DFT results

[r²SCANh] Nd3GaO6 [Cmc2_1]: εs = 13.8
[r²SCAN] Sr2Pd2Zn15 [R-3m]: cell volume per atom = 16.4 Å3/atom
[r²SCAN] Mg8Ga [I4/mmm]: minimum eigenvalue of the electron-phonon resistivity tensor ρe-ph at 300 K = 5.85 μΩ-cm
[r²SCAN+rVV10, from the optical spectrum] HoSe2 [P4/nmm]: intraband plasma energy ħω_p = 5.54 eV
[r²SCAN+rVV10] MgZnTe2 [P-4m2]: computed EP at the smallest direct gap = 6.52 eV
[r²SCAN] HgSbAs [R3m]: difference in %R between polarizations (λ = 633 nm) = 3 points
[r²SCAN] Hf2TaB6 [P6/mmm]: density ρ = 11.58 g/cm3, decomposition energy (negative if stable) = 14 meV per atom, DOS(EF) = 0.18 per eV per atom
[r²SCAN] Co4Pt5 [I4/mmm]: largest atomic magnetic moment = 2.19 μB, magnetic polarization J = 0.96 T, magnitude of the spin polarization at the Fermi level = 42 %, energy advantage of parallel spin alignment over the best alternative arrangement = 94 meV per magnetic atom
[Ziman's formula (on r²SCAN's electron-phonon coupling, with PBEsol's spin-orbit correction)] Zr3SbN [Cmcm]: (1/ρ)(dρ/dT) of the phonon-limited resistivity at 300 K in r2SCAN with any SOC correction = 0.380 % per K
[r²SCAN+rVV10] Cs2Hf3Se6 [C2/m]: magnetization M = 0.00 μB per atom
[r²SCAN] Tb2IrZn [P2_1/m]: minimum eigenvalue of the electron-phonon resistivity tensor ρe-ph at 300 K = 34.85 μΩ-cm
[r²SCAN+rVV10] beryllium aluminium oxide (BeAl2O4) [Pnma]: bulk modulus B0 = 239 GPa; vs expt.: bulk modulus = 240 GPa (single crystal, aggregate average of measured single-crystal elastic constants)